K$_{2}$Li$_{2}$ThS$_{4}$ [C2/m]; r²SCAN; lattice parameter a: 14.98 Å; cell parameter along the b axis: 4.152 Å; c-axis lattice parameter: 7.534 Å; volumetric mass density: 3.427 g/cm³; mean nearest-neighbour (NN) spacing: 2.674 Å; cell angle beta (conventional cell): 110.7 °
alpha-NaFeO2-type SrHfN$_{2}$; PBEsol; lattice parameter a: 3.320 Å; c-axis lattice parameter: 17.58 Å; volumetric mass density: 8.730 g/cm³; mean nearest-neighbour (NN) spacing: 2.335 Å [experimental value: a = 3.345, c = 17.678 Å (powder X-ray diffraction)]